First-principles data

Calculations on Ir$_2$AuSi$_2$(101) surface [#139] (3.5 Å thick film) with optB88-vdW (remark: doubtful: it includes the strain energy of another functional's geometry) yield an E$_{surf}$ of 2.01 J/m². Calculations on Zr$_2$Ni$_{12}$Si$_7$ [#147] with r2SCAN yield a DOS within ~0.4 eV of E$_F$ of 0.502 states/eV per atom. Calculations on BaGdO2 [R-3m] with PBEsol yield a formation energy from the elements of -2.86 eV/atom. With PBEsol+D3(BJ), we obtain for Ba$_2$LiAgCu$_2$As$_4$ [#115] a DOS within ~0.4 eV of E$_F$ of 0.379 states/eV per atom. Calculations on a neutral Zn vacancy (site 1 of 4) in YPd4Zn8 [C2/m] (26-atom cell) with SG4 yield a DOS within ~0.4 eV of E$_F$ of 0.433 states/eV per atom. With LDA, we obtain for the (110) surface of Mn2Al [I4/mmm] (9.7 Å film) (remark: doubtful: it includes the strain energy of another functional's geometry) an E$_{surf}$ of 2.73 J/m². Calculations on the $\mathrm{Cu_{Sc}}$ defect (site 2 of 2) in Sc$_2$S$_3$ [#70] (1 of 16 replaced) with PET-OMat-S+D3(BJ) (machine-learned potential) yield a substitutional energy of 6.29 eV. With PBEsol, we obtain for the $\mathrm{As_{Sn}}$ defect in Fe$_2$TlSnO$_6$ [#146] (1 of 4 replaced) (remark: doubtful) a substitutional energy of 1.68 eV. Calculations on the $\mathrm{V_{Ba}}^{×}$ defect in Ba$_2$CrNbO$_6$ [#225] (simulation box of 40 atoms) with r2SCAN (remark: not the ground state) yield a net spin magnetic moment per cell of 10 μB and a maximum site-projected spin moment of 2.236 μB. With PET-OMAD-S (machine-learned potential), we obtain for ZnSnAsSb [Cc] a Voigt–Reuss–Hill shear modulus of 23.91 GPa, a Young's modulus (Voigt–Reuss–Hill average) of 61.93 GPa, a Poisson's ratio ν$_H$ in the Hill approximation of 0.295, a polycrystalline P-wave velocity of 3.805 km/s, a S-wave velocity of the polycrystalline material of 2.052 km/s and a Debye temperature derived from elastic moduli of 225.0 K. Calculations on the $\mathrm{Nb_{Zr}}$ defect in Zr$_2$MoFe$_3$ [#166] (1 of 12 replaced) with r2SCAN yield a length of lattice vector a of 5.079 Å, a c lattice constant of 12.56 Å, an average distance from the dopant site to its 16 nearest neighbors of 3.003 Å and a per-atom volume change ΔV/V$_0$ of -0.624 %. Calculations on the $\mathrm{S_{Te}}^{×}$ defect (site 1 of 7) in ordered WS$_{0.25}$Te$_{1.75}$ [#156] (simulation box of 36 atoms) with r2SCAN+rVV10 yield a calculated HOMO-LUMO gap of 0.094 eV. With r2SCAN, we obtain for the $\mathrm{V_{F}}^{×}$ defect in BaCoF$_6$ [#166] (simulation box of 32 atoms) an average nearest-neighbor outward relaxation at the defect site of 0.236 Å and a max. displacement of host atoms of 0.340 Å. With r2SCAN, we obtain for ordered Hf$_{0.25}$Zr$_{0.25}$Ti$_{0.5}$N [#99] a length of lattice vector a of 3.131 Å, a c lattice constant of 8.820 Å, a D$_{calc}$ of 8.094 g/cm3, an average nearest-neighbor distance of 2.115 Å and a shortest interatomic distance of 2.029 Å. With LDA, we obtain for the $\mathrm{V_{Ga}}^{×}$ defect (site 1 of 2) in SrGa$_4$O$_7$ [#31] (supercell size: 48 atoms, reference: pure elements) (remark: doubtful: it includes the strain energy of another functional's geometry) an E$_{form}$ of 8.35 eV. Calculations on La$_2$AgSi [#11] with PBEsol yield a volume per atom of 26.3 Å3/atom. With r2SCAN, we obtain for a neutral Al-on-Ga antisite in Ga2Al2N3P [Cmm2] (32-atom cell) a calculated largest energy gap near the Fermi level of 0.424 eV and a calculated HOMO-LUMO gap of 0.424 eV. Calculations on Cu$_4$Sn$_3$Bi [#25] with HSE06 yield a DOS within ~0.4 eV of E$_F$ of 0.322 states/eV per atom. Calculations on the $\mathrm{Sn_{Ga}}$ defect (site 1 of 3) in Ga$_3$Al$_5$N$_7$As [#8] (1 of 6 replaced) with HSE06 (remark: doubtful: the cell isn't fully relaxed) yield a DOS within ~0.4 eV of E$_F$ of 0.030 states/eV per atom. With WC, we obtain for FeRh2Al3 [P4/mmm] a DOS within ~0.2 eV of E$_F$ of 0.567 states/eV per atom. Calculations on InCuHfSe$_3$ [#11] with PET-OMat-S (machine-learned potential) yield a bulk modulus B$_0$ of 34 GPa. With HSE06, we obtain for ScHfTaO$_6$(100) surface [#102] (9.6 Å thick film) an average nearest-neighbor distance of 1.950 Å, a z$_{max}$ − z$_{min}$ of the slab's atomic positions of 9.222 Å and a shortest interatomic distance of 1.848 Å. Calculations on the $\mathrm{S_{F}}$ defect (4-fold site) in Rb$_2$KMnF$_6$ [#87] (1 of 18 replaced) with DD-RSH-CAM yield a calculated largest energy gap near the Fermi level of 4.685 eV, a calculated HOMO-LUMO gap of 4.685 eV, a net spin magnetic moment per cell of 11 μB and a maximum site-projected spin moment of 3.848 μB. With rVV10+SOC, we obtain for NpSe3 [P21/m] a DOS within ~0.2 eV of E$_F$ of 0.709 states/eV per atom, a maximum site-projected spin moment of 2.965 μB and a highest atom-resolved orbital moment m$_L$ in absolute value of 2.800 μB. With vdW-DF-cx, we obtain for LuScO$_3$(11-20) surface [#194] (7.0 Å thick film) a calculated band gap of 3.05 eV. Calculations on RhNbO$_4$(001) surface [#13] (10.2 Å thick film) with HISS yield a VBM depth below vacuum of 7.66 eV. With PET-OMat-S+D3(BJ) (machine-learned potential), we obtain for the $\mathrm{Sc_{Ca}}$ defect in cubic antiperovskite Ca$_3$GeO (1 of 24 replaced) (remark: doubtful: the cell's symmetry or starting geometry may have kept it from a lower structure) a substitutional energy of 0.52 eV. With HSE06, we obtain for the $\mathrm{V_{Sn}}^{×}$ defect in SnSi$_5$C$_6$ [#25] (supercell size: 48 atoms, reference: pure elements) an E$_{form}$ of 4.77 eV. With BEEF-vdW, we obtain for the $\mathrm{V_{N}}^{×}$ defect (site 3 of 3) in WMo$_5$N$_3$ [#156] (simulation box of 36 atoms) a DOS within ~0.4 eV of E$_F$ of 0.647 states/eV per atom. Calculations on the $\mathrm{Nb_{Hf}}$ defect in Rb$_2$Ag$_2$HfS$_4$ [#21] (1 of 4 replaced) with PBEsol (remark: doubtful: the moment doesn't fit the electron count, so bands are partly filled on this k-mesh) yield a net spin magnetic moment per cell of 0.750 μB and a maximum site-projected spin moment of 0.378 μB. With r2SCAN, we obtain for ordered PbS$_{0.5}$Se$_{0.5}$(100) surface [#31] (4.3 Å thick film) a calculated minimum direct band gap of 2.020 eV. In the lab, bulk PbS0.5Se0.5 (alloy, Fm-3m) shows a band gap of 0.33 eV (300 K). Calculations on a (11-20)-oriented film of ScAuIn (thickness of about 9 Å, with substitution of the outermost In by Al) with PBEsol yield a DOS within ~0.2 eV of E$_F$ of 1.082 states/eV per atom.